Computed values

hexagonal WO3 (space group P6_3cm) by HSEsol -> V/N 14.7 A^3/atom [experimental value: WO3 (P21/c): volume 13.24 Å³/atom (diffraction)]
orthorhombic PbNiO(BO3) (space group Pnma) by r²SCAN+U -> V/N 11.7 A^3/atom
orthorhombic FeTa3N6 (space group Pna2_1) by r²SCAN -> V/N 11.7 A^3/atom
trigonal Li4NbV2Mo5N12 (space group P321) by r²SCAN -> V/N 9.2 A^3/atom
rhombohedral Be3B14 (space group R3m) by SCAN -> V/N 7.1 A^3/atom
monoclinic CaMn8O16 (space group Pc) by r²SCAN+U -> V/N 10.8 A^3/atom
tetragonal BaTi5Al3 (space group P4/nmm) by r²SCAN -> V/N 21.6 A^3/atom
hexagonal Ni3Ga2Ge (space group P-6m2) by r²SCAN -> V/N 13.8 A^3/atom
monoclinic NbMoO2Br4 (space group C2/c) by r²SCAN+U+rVV10 -> V/N 26.5 A^3/atom
NaSr3Ti2V2N8 (space group P4mm) by r²SCAN -> V/N 13.9 A^3/atom
monoclinic Nb2MoO7 (space group P2_1/c) by HSE06+D3 -> V/N 11.4 A^3/atom
TaPt2B (space group P4/nmm) by r²SCAN -> V/N 13.8 A^3/atom
YMn2GaZr2N6 (space group Cm) by HSE06 -> V/N 12.9 A^3/atom
monoclinic PtSb2S4 (space group P2_1/c) by r²SCAN+rVV10 -> V/N 25.4 A^3/atom
Ni2PtO4 (space group Cmmm) by r²SCAN+U -> V/N 10.9 A^3/atom
tetragonal Fe9BeAl17 (space group I4mm) by r²SCAN -> V/N 12.7 A^3/atom
hexagonal InHf3N5 (space group P6_3/mmc) by r²SCAN -> V/N 17.7 A^3/atom
VCu3P2 (space group P-4m2) by r²SCAN+rVV10 -> V/N 13.8 A^3/atom
tetragonal Ca2La4Ni3N6 (space group I4/mmm) by r²SCAN -> V/N 16.8 A^3/atom
tetragonal MgGaAlO4 (space group P4_122) by r²SCAN -> V/N 9.6 A^3/atom
tetragonal Ca11La3Sm2O14 (space group P4/mmm) by r²SCAN0 -> V/N 15.6 A^3/atom
monoclinic Sb4Po4SeS (space group P2/m) by r²SCAN+D4 -> V/N 31.8 A^3/atom
HgZnS2 (space group I-42d) by r²SCAN+rVV10 -> V/N 22.2 A^3/atom
hexagonal Sc3InSe6 (space group P-6m2) by r²SCAN+rVV10 -> V/N 26.2 A^3/atom
orthorhombic Nb6Si (space group Cmcm) by r²SCAN -> V/N 17.6 A^3/atom
LaTaCuSi (space group P-1) by r²SCAN -> V/N 20.5 A^3/atom
monoclinic EuPtTiTe5 (space group P2_1/m) by r²SCAN -> V/N 29.6 A^3/atom
orthorhombic BiSbSe3 by r²SCAN+rVV10 -> V/N 28.0 A^3/atom
monoclinic SrLa2MnO6 (space group P2_1/m) by HSE06 -> V/N 13.5 A^3/atom
YRu3P4 (space group P-6m2) by r²SCAN+rVV10 -> V/N 14.9 A^3/atom
orthorhombic BiScSnO5 (space group P2_12_12_1) by r²SCAN+rVV10 -> V/N 12.8 A^3/atom
monoclinic CrHfO5 (space group C2) by r²SCAN+rVV10 -> V/N 12.7 A^3/atom